| compound | space group | case | method | remark | result | expt. |
|---|---|---|---|---|---|---|
| NbPbO3 | Pm-3m | on the lattice of BaNbO3 | DFT (r2SCAN) | - | incompressibility 170 GPa | - |
| HgCd4Mg3Se8 | Pm | -1% biaxial strain in the (010) plane | B3LYP | - | calculated minimum direct energy gap 2.265 eV | - |
| Sn3S2Se | I4/mmm | - | DFT (PBEsol) | - | mean atomic volume 24.5 Å^3/atom | - |
| cubic strontium fluoride | - | -1.2% biaxial strain in the (110) plane | PBE+D3(BJ) | - | E(ε) − E(0) 1.792 meV per atom; ⟨σ∥⟩ (tension positive) -1.458 GPa | - |
| ZnMgTe2 | P3m1 | - | DFT (PBEsol) | - | volumetric mass density 4.677 g cm⁻³; mean nearest-neighbour (NN) spacing 2.672 Å; lattice parameter a 4.400 Å; lattice constant c 7.303 Å; mean distance d_avg of the 4 nearest atoms from the Mg site 2.757 Å | - |
| Nb2Si | Fm-3m | - | r2SCAN+rVV10 | - | mean density of states in a window of roughly ±0.2 eV centred on EF 0.648 states/eV per atom; average vF 5.811 10⁵ m/s | - |
| W4S5Se3 | Pm | +0.5% biaxial strain in the (001) plane | GFN1-xTB (tight binding) | - | E(ε) − E(0) 0.626 meV per atom; ⟨σ∥⟩ (tension positive) 1.119 GPa | - |
| 1T-HfS2 | P-3m1 | - | optB88-vdW | - | G_VRH 28.74 GPa; Hill-averaged Young's modulus 70.31 GPa; C11 146.6 GPa; C12 29.07 GPa; C13 11.29 GPa | - |
| SiGe | P-3m1 | -3% uniaxial strain along [0001] | DFT (PBEsol) | - | lattice parameter a 3.943 Å; lattice constant c 12.47 Å; volumetric mass density 3.984 g cm⁻³; mean nearest-neighbour (NN) spacing 2.367 Å; minimum first-shell distance around Ge 2.384 Å; maximum first-shell Ge–neighbour separation r_max 2.416 Å | - |
| NiFeMn | I4mm | +1.5% biaxial strain in the (001) plane | DFT (PBEsol) | - | average vF 2.474 10⁵ m/s; ⟨σ∥⟩ (tension positive) 5.339 GPa | - |
| Al2GaSb3 | Imm2 | - | DFT (PBEsol) | - | softest optical mode frequency at q = 0 (negative if unstable) 57.37 cm^-1 | - |
| Sb2FeGaO6 | R3 | -3% biaxial strain in the (0001) plane | DFT (PBE) | - | max. atomic spin moment ms 4.102 μ_B | - |
| CoIrRuW | Pmmm | - | RPBE | - | mean density of states in a window of roughly ±0.2 eV centred on EF 0.579 states/eV per atom; average vF 4.349 10⁵ m/s | - |
| Pb2Cs2Cl3I3 | Pmm2 | - | HSE06@PBE | - | calculated Eg 2.42 eV | - |
| InAg2 | P63/mmc | - | DFT (PBEsol) | - | mean atomic volume 18.4 Å^3/atom | - |
| ScPbO3 | Pm-3m | - | MACE-MPA-0 (machine-learned potential) | - | E_f -2.13 eV atom⁻¹ | - |
| ScAlO3 (scandium aluminate) | R3c | +1.2% uniaxial strain along [11-20] | DFT (PBE) | - | calculated Eg 4.61 eV | - |
| AlIn3P3As | Aem2 | - | DFT (PBEsol) | - | energy difference ΔE with respect to the Cm ordered configuration 0.207 meV per atom | - |
| NaBiHf2O6 | R3 | - | DFT (PBEsol) | - | incompressibility 123 GPa | - |
| GeSiC2 | R3m | +1% biaxial strain in the (11-20) plane | DFT (PBE) | - | calculated Eg 1.35 eV | - |
| Ga2SbAs | P-4m2 | - | DFT (LDA) | - | E_f -0.19 eV atom⁻¹ | - |
| Cu2GaAlS4 | I-4 | on the lattice of Cu2GaAlSe4 | WC | - | calculated minimum direct energy gap 0.444 eV | - |
| CdCu | Pm-3m | +1.5% biaxial strain in the (001) plane, other dimensions held | DFT (r2SCAN) | without LO-TO splitting | top zone-centre optical mode 152 cm^-1 | - |
| ZnSnF6 (zinc hexafluorostannate) | Pm | +1% biaxial strain in the (100) plane | PBE+D3(BJ) | - | lattice parameter a 4.179 Å; lattice constant b 5.721 Å; lattice constant c 4.986 Å; volumetric mass density 4.583 g cm⁻³; mean nearest-neighbour (NN) spacing 1.952 Å; minimum first-shell distance around Sn 1.970 Å | - |
| FeCoB2 | Pmc21 | +1.6% uniaxial strain along [001] | MACE-MPA-0 (machine-learned potential) | - | mean atomic volume 7.8 Å^3/atom | - |
| Si2CGe | P3m1 | -1% biaxial strain in the (10-10) plane | GFN1-xTB (tight binding) | - | mean atomic volume 16.4 Å^3/atom | - |
| YAlS3 | R32 | - | DFT (PBEsol) | - | E_f -1.52 eV atom⁻¹ | - |
| GaInO3 | R-3c | - | DFT (r2SCAN) | - | E_f -1.85 eV atom⁻¹ | - |
| ZnSc3 | Pm-3m | - | rev-vdW-DF2 | without LO-TO splitting | top zone-centre optical mode 265 cm^-1 | - |
| orthorhombic germanium selenide | - | - | GW (G0W0@PBE) | - | calculated minimum direct energy gap 1.125 eV | smallest direct gap 1.15 eV (single crystal, room-temperature absorption) |
| FeBi2ScO6 | R3 | -1.5% uniaxial strain along [0001] | DFT (PBE) | not the ground state | net magnetic moment μ 0.50 μB per atom | - |
| β-InSe | P63/mmc | -0.8% biaxial strain in the (0001) plane | PBE+D3(BJ) | - | softest optical mode frequency at q = 0 (negative if unstable) 12.73 cm^-1 | - |